## (111) CaF2-type nickel disilicide surface, 12.4 Å film
GGA-PBEsol results
E$_{surf}$: 1.2 J/m²

## (100) rutile germanium dioxide surface, 4.4 Å film
GGA-PBE results
remark: doubtful: it includes the strain energy of another functional's geometry
E$_{surf}$: 0.7 J/m²

## hexagonal close-packed calcium
r²SCAN results
theoretical electronic band gap: 0.0 eV
experiment: Ca (Fm-3m): band gap 0 eV (a metal, no gap)

## indium monotelluride (space group P6$_3$/mmc), under -1.2% of biaxial strain in the (0001) plane
PBE+D3(BJ) results
theoretical widest gap in the density of states around E$_F$: 0.330 eV
theoretical energy separation between the highest filled and lowest empty states: 0.330 eV
experiment: InTe (P63/mmc): band gap 2.1 eV (film, 1 layer, scanning tunnelling spectroscopy)

## GeO$_{12}$Si$_2$Sn$_3$ (space group P1)
r²SCAN+D3(BJ) results
remark: doubtful: it includes the strain energy of another functional's geometry
mixing energy relative to SnSiO$_4$ and SnGeO$_4$ in the P2 structure: 3.292 meV per atom

## GaInSe$_3$ (space group R3m), nanosheet, 1 layer
PBE+D3(BJ) results
average nearest-neighbor distance ⟨d$_{NN}$⟩: 2.504 angstrom
vertical distance between the top and bottom atoms: 6.527 angstrom
unit cell dimension a: 3.934 angstrom

## ordered Mg$_{0.5}$Zn$_{0.5}$O (space group P3m1), Mg$_{\mathrm{i}}$ (q = 0), 36-atom cell, from the pure elements
PBE+D3 results
remark: doubtful: it includes the strain energy of another functional's geometry
E$_{form}$: 1.4 eV

## GeBiSbTe4 (space group R3m)
rev-vdW-DF2 results
unit cell dimension a: 4.314 angstrom
unit-cell parameter c: 41.56 angstrom